Calculated properties

Task: estimate the HISS result for Hg3 Mg1 Se1 Te3 in R3m.
Answer: conduction-band effective mass 0.05 mₑ

Task: estimate the r2SCAN result for Nb3Ge (niobium-germanium) in Pm-3m.
Answer: mass density 8.536 g/cc, ⟨dNN⟩ 2.891 Å, unit-cell edge length a 4.089 Å and average distance from the Nb site to its 12 nearest neighbors 2.891 Å
When Nb3Ge (β-W type, Pm-3n) is measured, the density is 8.47 g/cm³ (X-ray density).

Task: estimate the r2SCAN result for CdCN2 in R-3m.
Answer: formation energy per atom 1.9 eV atom⁻¹

Q: What does HSE06 give for zinc-blende magnesium selenide (pressurized to 1.5 GPa)?
A: The computed electronic band gap is 3.8 eV.
Experimentally, MgSe (zinc blende, F-43m) at ambient pressure has a band gap of 4.05 eV (300 K).

Task: estimate the r²SCAN+rVV10 result for Mg2 Nb1 Pd3 in P4/mmm (biaxially strained by -1% in the (100) plane).
Answer: near-Fermi-level density of states (DOS, window half-width ≈ 0.2 eV) 0.376 states/eV per atom

Q: What does PBEsol give for Heusler Co2MnGa in Fm-3m?
A: The near-Fermi-level density of states (DOS, window half-width ≈ 0.2 eV) is 0.557 states/eV per atom, the average vF is 1.899 10⁵ m/s, the spin polarization near the Fermi level is 75.41 % and the highest spin magnetic moment among all atomic sites is 2.642 Bohr magnetons.
When it is measured, the ordered moment is 3 μB (L21, for Mn).

Q: What does r2SCAN give for Ti5MoSi2 in P-4m2?
A: The mass density is 5.348 g/cc, the ⟨dNN⟩ is 2.535 Å, the unit-cell edge length a is 4.949 Å, the cell length c is 4.961 Å and the average distance from the Ti site to its 14 nearest neighbors is 2.880 Å.

Q: What does HSE06 give for MgAgAs-type ScAuSn (pressurized to 2 GPa)?
A: The computed smallest valence-to-conduction band gap at the same k-point is 1.786 eV.

Task: estimate the PBEsol0 result for SnC (tin carbide) in P3m1.
Answer: computed smallest valence-to-conduction band gap at the same k-point 2.293 eV

Q: What does r2SCAN give for ScAg2Si2 in I4/mmm?
A: The mean atomic volume is 17 Å^3/atom.

Q: What does PET-OMat-S (machine-learned potential) give for Ag1 Ca1 Ga1 S1 Se2 in P1 (remark: without LO-TO splitting)?
A: The highest Γ-point phonon frequency is 334 cm-1.

Q: What does LDA give for La2 Mg2 Pd1 in I4/mmm (remark: doubtful)?
A: The near-Fermi-level density of states (DOS, window half-width ≈ 0.2 eV) is 0.869 states/eV per atom.

Task: estimate the HSE06 result for Hf2ZrTiO8 in Imm2.
Answer: unit-cell edge length a 6.733 Å, cell parameter along the b axis 6.752 Å, cell length c 6.309 Å, mass density 7.226 g/cc and ⟨dNN⟩ 2.008 Å

Q: What does r2SCAN give for Hf2 N4 Nb1 Ta1 in P3m1?
A: The near-Fermi-level density of states (DOS, window half-width ≈ 0.2 eV) is 0.245 states/eV per atom.

Task: estimate the PBEsol result for MgTlF3 fluoroperovskite.
Answer: computed electronic band gap 4.1 eV

Task: estimate the optB86b-vdW result for Cd3 Se2 Sn3 Te4 in C2/m.
Answer: near-Fermi-level density of states (DOS, window half-width ≈ 0.4 eV) 0.211 states/eV per atom

Task: estimate the r2SCAN result for rock-salt NbC in Fm-3m (+2.25% uniaxial strain along [111]).
Answer: mean atomic volume 11 Å^3/atom
In experiments on unstrained NbC (Fm-3m), the volume is 11.16 Å³/atom (diffraction).

Task: estimate the PBEsol result for Ag1 Cr4 Ni1 Se8 in F-43m (remark: doubtful).
Answer: mean atomic volume 19 Å^3/atom

Q: What does PBEsol give for TiSnO4 in I41md?
A: The computed electronic band gap is 1.7 eV.

Task: estimate the SCAN+rVV10 result for Ga3 In1 S1 Te3 in P3m1.
Answer: orientationally averaged effective hole mass (harmonic average) 0.239 mₑ

Task: estimate the HSE12s result for Cu3 S2 Ta1 Te2 in Cmm2 (pressurized to 6 GPa).
Answer: computed smallest valence-to-conduction band gap at the same k-point 2.027 eV

Q: What does HSE06 give for Cd1 La3 O1 in Pm-3m (+1% uniaxial strain parallel to [110]) (remark: without LO-TO splitting)?
A: The highest Γ-point phonon frequency is 338 cm-1.

Task: estimate the rSCAN result for Ba4 P1 Pt1 in P2/m (biaxially strained by +1% in the (010) plane).
Answer: computed electronic band gap 0.0 eV

Q: What does r2SCAN give for Al4 Cu4 Mo3 V1 in I4mm (pressurized to 8 GPa)?
A: The mean atomic volume is 13 Å^3/atom.

Task: estimate the HSE06 result for Ni3 O2 Se4 in R3 (remark: doubtful: it includes the strain energy of another functional's geometry).
Answer: formation energy per atom -0.3 eV atom⁻¹

Q: What does r²SCAN+D3(BJ)-ATM give for Li1 O2 Sc1 in P63/mmc?
A: The conduction-band effective mass is 0.60 mₑ.

Task: estimate the r2SCAN result for Ca1 N6 in Fddd.
Answer: lowest optical phonon frequency at Γ (imaginary shown as negative) 64.03 cm-1, average lattice thermal conductivity at 300 K 2.484 W/(m K) and mean κ_lat of the monoisotopic crystal at T = 300 K 2.486 W/(m K)

Task: estimate the r2SCAN result for V1 W1 in Cmmm.
Answer: mass density 13.35 g/cc, ⟨dNN⟩ 2.631 Å, unit-cell edge length a 3.083 Å, cell parameter along the b axis 4.443 Å, cell length c 4.263 Å and average distance from the V site to its 8 nearest neighbors 2.667 Å

Q: What does HSE06 give for In1 N1 Sr1 in P4/nmm?
A: The computed electronic band gap is 0.0 eV.

Q: What does r2SCAN give for LiTaO3 (lithium tantalate) in C2/m?
A: The static εr is 36.
As measured, LiTaO3 (LiNbO3 type, R3c) has a static permittivity of 47 (single crystal).

Task: estimate the MS-PBEl result for Ir2 Na1 in Fd-3m.
Answer: near-Fermi-level density of states (DOS, window half-width ≈ 0.2 eV) 1.696 states/eV per atom

Q: What does r2SCAN give for Cs2 K1 La3 Se5 Te1 in Cm?
A: The mean atomic volume is 37 Å^3/atom.